Computed values

Formula; Symmetry; System; Functional; Remark; Result; experiment
FeCo3Ga2; P4/mmm; -; DFT (r2SCAN); -; "first moment of the normalized iron partial phonon density of states 234 cm⁻¹; first moment of the normalized cobalt partial phonon density of states 208 cm⁻¹; first moment of the normalized gallium partial phonon density of states 188 cm⁻¹"; -
beta-strontium orthosilicate; #14; -; DFT (r2SCAN); -; "percentage change in lattice constant a for a volume change of 1% 0.40; percent change in lattice parameter b per 1% change in volume 0.26; axial strain ε_c (%) at a volume strain of 1% 0.30"; -
BiInTeO₆; #163; at 600 K; DFT (r2SCAN); -; "cutoff frequency for 50% of the phonon heat transport 55 cm⁻¹; cutoff frequency for 90% of the phonon heat transport 343 cm⁻¹"; -
BiSF; Pnma; -; r²SCAN with spin–orbit coupling; -; "a-axis electrical conductivity per relaxation time σ/τ of the undoped material at 900 K 0.00031 ×10¹⁸ per Ω m s; relaxation-time-normalized electrical conductivity of the undoped crystal parallel to the b axis at 900 K 0.00059 ×10¹⁸ per Ω m s; c-axis electrical conductivity per relaxation time σ/τ of the undoped material at 900 K 0.00022 ×10¹⁸ per Ω m s"; -
NiAs-type magnesium telluride; #194; at 300 K; r²SCAN+rVV10; -; "size of cubic forces relative to harmonic forces in per cent for classical thermal motion 21; percentage contribution of four-phonon processes to the scattering of heat-carrying phonons 8; 100 × κ_C/(κ_P + κ_C) 5"; -
lead(IV) oxide (PbO₂); #12; at 600 K; DFT (r2SCAN); -; "cutoff frequency for 50% of the phonon heat transport 50 cm⁻¹; cutoff frequency for 90% of the phonon heat transport 170 cm⁻¹"; -
strontium pyroantimonate weberite; -; -; DFT (r2SCAN); -; "O a-axis RMS displacement at 298 K 0.075 Å; √⟨u_b²⟩ of O at 298 K 0.083 Å; r.m.s. amplitude of thermal vibration of O along the c-axis at T = 298 K 0.080 Å"; -
Sn(PO₄)F; #62; -; DFT (r2SCAN); -; "electron Fröhlich coupling constant 2.22; electron-polaron binding energy E_b 150 meV; polaron mass for electrons 0.74 mₑ; mean energy of the longitudinal polar phonons 66 meV"; -
Sr₂CaP₄; #43; -; hybrid DFT (HSE06); -; "electronic dielectric constant 7.96; optical index n 2.82; optical anisotropy Δn 0.277; reflectance in the transparent region below the gap 0.227; electronic contribution to the polarizability 28.8 Å³ per formula unit"; -
Y4Al2O9; P21/c; at 300 K; DFT (r2SCAN); -; "cutoff frequency for 50% of the phonon heat transport 48 cm⁻¹; cutoff frequency for 90% of the phonon heat transport 232 cm⁻¹"; -
P2S7; P-1; electrons; r²SCAN with spin–orbit coupling; -; "maximum S²σ/τ at 300 K 5.4 ×10¹⁰ W/(m K² s); maximum S²σ/τ at 600 K 14 ×10¹⁰ W/(m K² s); maximum S²σ/τ at 900 K 20 ×10¹⁰ W/(m K² s)"; -
AuInSe2; I-42m; at 300 K; r²SCAN+rVV10; -; "median group velocity of heat-carrying phonons along the direction of lowest thermal conductivity 1.1 km/s; median τ of heat-carrying phonons along the direction of lowest κ 36 ps"; -
Rb2PbTh2Te6; C2/m; -; r²SCAN+rVV10; -; cell volume per atom 42.4 Å³/atom; -
In2Te5; I4/m; at 600 K; r²SCAN+rVV10; -; "median phonon mean free path for heat conduction 25 nm; median velocity of the phonons responsible for heat conduction 1.4 km/s; median phonon scattering time for heat-carrying modes 17 ps"; -
Sm₂OS₂; #14; -; DFT (r2SCAN); -; "first moment of the normalized samarium partial phonon density of states 124 cm⁻¹; first moment of the normalized oxygen partial phonon density of states 401 cm⁻¹; first moment of the normalized sulfur partial phonon density of states 226 cm⁻¹"; -
Ca3Cu2O4Cl2; I4/mmm; -; hybrid DFT (HSE06); -; "electronic dielectric constant 4.12; optical index n 2.03; optical anisotropy Δn 0.212; reflectance in the transparent region below the gap 0.116; electronic contribution to the polarizability 19.3 Å³ per formula unit"; -
ScNbSi₂O₈; #119; holes; r²SCAN with spin–orbit coupling; -; "S (900 K, doping 1e+18 cm⁻³) 804 μV/K; S (900 K, doping 1e+19 cm⁻³) 606 μV/K; S (900 K, doping 1e+20 cm⁻³) 409 μV/K; S (900 K, doping 1e+21 cm⁻³) 225 μV/K"; -
rhombohedral BFO; #161; -; r²SCAN+U; -; "spontaneous electric polarisation (P_s) 104 μC/cm²; switching energy barrier ΔE (upper limit) 61.8 meV/atom; polar double-well depth (upper bound) 61.8 meV/atom; ideal polarisation reversal field (upper limit) 11.6 MV/cm; nonpolar reference energy per atom above the polar state 61.8 meV/atom"; spontaneous polarisation = 100 μC/cm²
perovskite LaPdO₃; -; -; DFT (r2SCAN); -; "NN Pd–O separation 2.04 Å; NN La–O separation 2.41 Å"; -
pyrochlore erbium ruthenate; -; at 300 K; DFT (r2SCAN); -; "size of cubic forces relative to harmonic forces in per cent for classical thermal motion 14; percentage contribution of four-phonon processes to the scattering of heat-carrying phonons 11; 100 × κ_C/(κ_P + κ_C) 11"; -
NiTi₂O₂(PO₄)₂; #14; -; r²SCAN+U and HSE06; -; "electronic dielectric constant 3.66; ionic dielectric constant 7.47; optical index n 1.91; optical anisotropy Δn 0.158; reflectance in the transparent region below the gap 0.098; electronic contribution to the polarizability 19.3 Å³ per formula unit"; -
germanium monosulfide (GeS); #186; at 300 K; r²SCAN+rVV10; -; "size of cubic forces relative to harmonic forces in per cent for classical thermal motion 16; percentage contribution of four-phonon processes to the scattering of heat-carrying phonons 8; 100 × κ_C/(κ_P + κ_C) 2"; -
monoclinic Na3YCl6; P21/c; -; r²SCAN+rVV10 and r²SCAN; -; "frequency of the strongest IR mode 256 cm⁻¹; intensity of the strongest infrared line 277 km/mol; total IR intensity 1659 km/mol; maximum polar-mode LO frequency ω_LO 318 cm⁻¹"; -
Sb2Te3; P-3m1; -; r²SCAN+rVV10; -; cell volume per atom 33.4 Å³/atom; Sb2Te3 (R-3m): volume = 31.24 Å³/atom (diffraction)
NaLiNi(PO₄)F; #14; at 600 K; r²SCAN+U; -; "size of cubic forces relative to harmonic forces in per cent for classical thermal motion 21; percentage contribution of four-phonon processes to the scattering of heat-carrying phonons 27; 100 × κ_C/(κ_P + κ_C) 51"; -
BaInAsO; #26; -; r²SCAN with spin–orbit coupling; The undoped crystal's own electrons and holes change the coefficient by 10 μV/K or more up to 10¹⁸ per cm³ at 600 K and up to 10¹⁹ at 900 K, and the second set's often at heavier doping and lower temperature too. Those values hang on the gap, and on giving electrons and holes the same relaxation time. r2SCAN usually makes a gap too narrow. HSE06 gives these bands a gap of 1.08 eV; "thermopower of the undoped material at 600 K assuming DOS-proportional scattering -533 μV/K; thermopower of the undoped material at 900 K assuming DOS-proportional scattering -371 μV/K"; -
AgPdF₃; #11; -; DFT (r2SCAN); -; maximum polar-mode LO frequency ω_LO 579 cm⁻¹; -
Y2AgP2O; C2/m; electrons; HSE06 with spin–orbit coupling; -; "maximum S²σ/τ at 300 K 8.1 ×10¹⁰ W/(m K² s); maximum S²σ/τ at 600 K 16 ×10¹⁰ W/(m K² s); maximum S²σ/τ at 900 K 23 ×10¹⁰ W/(m K² s)"; -
HfRuIrGa; #216; at 600 K; DFT (r2SCAN); -; "cutoff frequency for 50% of the phonon heat transport 90 cm⁻¹; cutoff frequency for 90% of the phonon heat transport 169 cm⁻¹"; -
BaSrMgTeO₆; #216; holes; r²SCAN with spin–orbit coupling; -; "maximum S²σ/τ at 300 K 32 ×10¹⁰ W/(m K² s); maximum S²σ/τ at 600 K 57 ×10¹⁰ W/(m K² s); maximum S²σ/τ at 900 K 67 ×10¹⁰ W/(m K² s)"; -
BaLaCuO₃; #63; holes; r²SCAN with spin–orbit coupling; -; "maximum S²σ/τ at 300 K 17 ×10¹⁰ W/(m K² s); maximum S²σ/τ at 600 K 22 ×10¹⁰ W/(m K² s); maximum S²σ/τ at 900 K 22 ×10¹⁰ W/(m K² s)"; -
Zn2NF; I-42d; -; DFT (r2SCAN); -; "stiffness matrix element C11 93.7 GPa; stiffness matrix element C12 90.7 GPa; stiffness matrix element C13 87.1 GPa; stiffness matrix element C33 159 GPa; stiffness matrix element C44 41.7 GPa; stiffness matrix element C66 41.7 GPa"; -